DFT results

Pd3In (Fm-3m, no. 225)
functional: MS2
mean density of states in a window of roughly ±0.2 eV centred on EF: 0.410 states/eV per atom
Fermi-surface average of vF: 6.700 10⁵ m/s

EuIr2SiGe (P4/nmm, no. 129)
functional: PBE+U
net magnetic moment μ: 1.40 μB/atom

Ag2ZnSnS4 (silver zinc tin sulfide) (P-42c, no. 112)
functional: GGA-PBEsol
heat of formation: -0.39 eV per atom

Ba5YC6 (C2/m), +1.5% uniaxial strain along [010], other dimensions held
functional: GGA-PBEsol
mean nearest-neighbour distance: 2.591 Å
smallest first-neighbour distance of carbon: 2.356 Å
distance from carbon to the furthest atom in its first coordination sphere: 2.455 Å

Sc2HfO (P63/mmc)
functional: MS2
remark: doubtful: it includes the strain energy of another functional's geometry
heat of formation: -1.55 eV per atom

Y2ScAlN4 (Pmmm, no. 47)
functional: GGA-PBEsol
direction-averaged hole mass mh (harmonic mean): 0.304 m_0

scheelite LuNbO4 (I41/a), +2.4% biaxial strain in the (001) plane, other dimensions held
functional: HSE
remark: doubtful
direction-averaged hole mass mh (harmonic mean): 2.182 m_0

Na4K2I5Cl (C2/m, no. 12), [010]–[001] shear strain: +3.6%
functional: GLLB-SC
remark: doubtful: the differences between the cells may be largely numerical noise or rounding
theoretical smallest direct gap: 6.701 eV

tetragonal manganese mononitride
functional: rMS-RPBEl
mean density of states in a window of roughly ±0.4 eV centred on EF: 0.326 states/eV per atom
largest local spin magnetic moment μ_spin: 3.488 Bohr magnetons
experiment: MnN (theta-MnN, tetragonally distorted NaCl type, I4/mmm): ordered moment = 3.3 μB (for Mn, 300 K, neutron powder diffraction)

Zr3PdNiCuAl3 (P-6, no. 174), -0.75% equibiaxial strain in (11-20)
functional: r²SCAN
strain along the (11-20) plane normal: 0.727 %

Ge2Si7C (Imm2, no. 44)
functional: MACE-MPA-0 (machine-learned potential)
minimum optical phonon frequency ω_min at the Γ point (imaginary modes negative): 85.24 cm⁻¹

MgLaIrGe2 (I-4m2, no. 119), [001] axis strained uniaxially by +2.4%
functional: GGA-PBEsol
V/N: 19.4 Å3/atom

PdNi2 (P-3m1), +0.75% biaxial strain in the (0001) plane
functional: GGA-PBEsol
mean density of states in a window of roughly ±0.2 eV centred on EF: 1.681 states/eV per atom
Fermi-surface average of vF: 2.527 10⁵ m/s
spin polarization ratio near the Fermi energy: -77.60 %
largest local spin magnetic moment μ_spin: 0.740 Bohr magnetons
M_orb for the most magnetic atomic species: 0.067 Bohr magnetons
E(ε) − E(0): 1.573 meV per atom

Hf2FePtSb2 (I-42d, no. 122), -1.2% equibiaxial strain in (001)
functional: r2SCAN+rVV10
remark: doubtful
average electron effective mass: 1.86 m_0

WCoSi (F-43m, no. 216)
functional: r2SCAN+rVV10
theoretical E_gap: 0.00 eV

In2AlAs3 (I4/mmm)
functional: r2SCAN-L
V/N: 21.7 Å3/atom

IrNi5Cu4 (P4/mmm, no. 123)
functional: GGA-PBEsol
theoretical E_gap: 0.00 eV

V5Ge (Cmmm, no. 65), +1.5% equibiaxial strain in (100)
functional: HSE
mean density of states in a window of roughly ±0.2 eV centred on EF: 0.484 states/eV per atom

Hf2Ti2Cr3N7 (R3m)
functional: vdW-DF
remark: doubtful: it includes the strain energy of another functional's geometry
heat of formation: -1.35 eV per atom

Ca2Co3Au (R-3m)
functional: LDA
V/N: 15.4 Å3/atom

SrCuMnGe2 (I-4m2, no. 119), [001] axis strained uniaxially by +3%
functional: HSE
theoretical E_gap: 0.00 eV

HfSiO4 (Cmmm)
functional: AM05
heat of formation: -3.03 eV per atom
experiment: HfSiO4 (hafnon (zircon structure), I41/amd): formation enthalpy = -2050.6 kJ/mol (298 K, drop solution calorimetry)

MgGaF5 (C2/c, no. 15), -3.6% equibiaxial strain in (100)
functional: HSE
distance from fluorine to the furthest atom in its first coordination sphere: 1.974 Å
strain along the (100) plane normal: 0.400 %

HfSe3 (hafnium triselenide) (P21/m, no. 11), -3% equibiaxial strain in (001)
functional: rev-vdW-DF2
R at 589 nm: 34.93 %
589 nm refractive index: 2.613
optical constant k at λ = 589 nm: 1.735
193 nm refractive index: 1.781
optical constant k at λ = 193 nm: 2.198